With PBEsol, we obtain for HfTaNb2N4 (No. 123) a mass density of 11.67 g/cm3, an average nearest-neighbour interatomic distance of 2.187 Å, a length of lattice vector a of 3.117 Å, a lattice constant c of 8.807 Å and a ⟨dNN⟩ (Hf site, 6-fold coordination) of 2.208 Å.
Calculations on InGa5N3Sb3 (Cm) with LDA yield a DOS within ~0.4 eV of EF of 0.214 states/eV per atom.
With r2SCAN, we obtain for Au (-2.25% biaxial strain in the (001) plane) a calculated E_gap of 0.00 eV. Experimentally, unstrained Au (Fm-3m) has a band gap of 0 eV (a metal, no gap).
With r2SCAN+D3(BJ), we obtain for rocksalt AgCl (No. 225) (at 1 GPa) a volume of 20.5 A^3/atom. Experiment gives AgCl (Fm-3m) at ambient pressure a volume of 21.33 Å³/atom (diffraction).